Simulation summary

At the r2SCAN+U level, monoclinic Ni15Y15PbTlO56 (C2) shows a mass per unit volume of 6.09 g/cc.
According to DD-RSH-CAM with spin-orbit coupling, tetragonal ordered Hg0.5Zn0.5SiAs2 (I-4) has a theoretical DD-RSH-CAM Eg(min. direct) − Eg(fundamental) of 0.00 eV.
According to HSE06, orthorhombic Hf3Ge2As4 (Pnma) has a theoretical E_gap of 0.00 eV.
According to r2SCAN, the (11-2) surface of Sc2Rh3Al9 (C2/c) has a surface energy γ of 1.89 J m⁻².
At the r2SCAN+U+rVV10 level, trigonal Ni2GeMoRe2O14 (P-31c) shows a net magnetic moment μ of 0.00 μ_B/atom.
According to r2SCAN+rVV10, a (010)-oriented orthorhombic Mo2SiS6 surface (Cmm2) has a surface energy γ of 0.10 J m⁻².
According to r2SCAN, hexagonal InHf5Sb3 (P63/mcm) has a mass per unit volume of 11.89 g/cc, an energy above the convex hull of competing phases of 39 meV atom⁻¹, a cohesive energy Ec of 5.14 eV per atom and a DOS at the Fermi level of 0.35 per eV per atom.
According to r2SCAN+rVV10, tetragonal Mg2K3Cl7 (I4/mmm) has an E_f of -2.28 eV per atom.
At the r2SCAN level, tetragonal Zn4PSeSBr (I-4) shows an E_f of -0.74 eV per atom.
According to DD-r2SCANH with spin-orbit coupling, rhombohedral ThMgGe3O9 (R-3) has a theoretical E_gap of 7.39 eV.
According to HSE06, antifluorite potassium selenide has a theoretical E_gap of 3.01 eV.
According to r2SCAN, monoclinic TiLaKOF6 (P21) has a compression modulus of 59 GPa.
At the r2SCAN+rVV10 level, cubic Sn3Mg5P6Te2 (I-43m) shows a net magnetic moment μ of 0.00 μ_B/atom.
According to r2SCAN, monoclinic Mg3Li2Ge2Se8 (Pc) has an E_f of -1.00 eV per atom.
At the HSE06 level, tetragonal Mg2SiTe4 (I-4) shows a theoretical direct gap Eg^dir of 2.35 eV and a theoretical band gap with SOC of 1.87 eV.
At the r2SCAN level, hexagonal TaHfYB6 (P-6m2) shows a net magnetic moment μ of 0.00 μ_B/atom.
According to r2SCAN, a (0001)-oriented trigonal Zr11N12 surface (P-3m1) has a work function Φ of 5.65 eV.
According to PBEsol, trigonal Hf2N2Te (P-3m1) has a compression modulus of 151 GPa.
According to the study of adsorption in HSE06+D4 (starting from r2SCAN's structures), a (10-10)-oriented hexagonal Cu7Ge surface (P-6m2) has an energy of adsorption of hydrogen from D4-corrected HSE06 of -0.28 eV, an energy of adsorption of sulfur from D4-corrected HSE06 of -1.63 eV and a ΔE_H* − ΔE_S* at the HSE06-D4 level of 1.34 eV.
According to r2SCAN, Sc3Hf3Pd2Al4 (F-43m) has a mass per unit volume of 7.31 g/cc, an energy above the convex hull of competing phases of 75 meV atom⁻¹, a cohesive energy Ec of 5.05 eV per atom and a DOS at the Fermi level of 0.67 per eV per atom.
At the r2SCAN level, monoclinic Ta32AuSr7O88 (C2) shows an atomic volume of 13.1 Å³/atom.
According to r2SCAN, BiScO4 (Pca21) has a compression modulus of 142 GPa.
At the r2SCAN level, monoclinic Al5P3Te3 (Cc) shows a mass per unit volume of 3.67 g/cc, an energy above the convex hull of competing phases of 47 meV atom⁻¹ and a cohesive energy Ec of 3.79 eV per atom.
According to r2SCAN, tetragonal PdFe3 (P4/mmm) has an E_f of -0.06 eV per atom.
According to r2SCAN+rVV10, Bi2Be2SiO7 (P-421m) has a shear modulus G of 72 GPa and a modulus of elasticity in tension of 181 GPa.
According to r2SCAN, hexagonal RaBiO5B (P-62c) has a r2SCAN electronic dielectric constant of 3.85.
According to r2SCAN+U, the point defect Vac_V^{0} in monoclinic NiV2O10P2 (P21/c) has a total magnetic moment difference (cell with one vacancy minus perfect cell) of 3 Bohr magnetons.
At the r2SCAN+rVV10 level, monoclinic TlCoO4H2 (Pc) shows a net magnetic moment μ of 0.00 μ_B/atom.
According to G0W0 from r2SCAN, CrSn2O4(PO4)2 (P21/c) has a theoretical G0W0 band gap of 5.03 eV.
At the r2SCAN+rVV10 level, MgNiIn4Al4F30 (P-1) shows an E_f of -3.19 eV per atom.
Experiment gives MgSe (phase not stated) a formation enthalpy of -272.9 kJ/mol. At the r2SCAN+rVV10 level, MgSe (P63/mmc) shows an E_f of -1.47 eV per atom.
In experiments on Y2O3 (cubic bixbyite, Ia-3), the optical gap is 5.71 eV (powder, diffuse reflectance). In experiments on Y2O3 (cubic, Ia-3), the band gap is 5.6 eV. According to QSGW with the vertex, A-type Y2O3 (P-3m1) has a vertex-corrected QSGW band gap of 7.12 eV and a minimum vertical gap Eg,dir at the vertex-corrected QSGW level of 7.27 eV.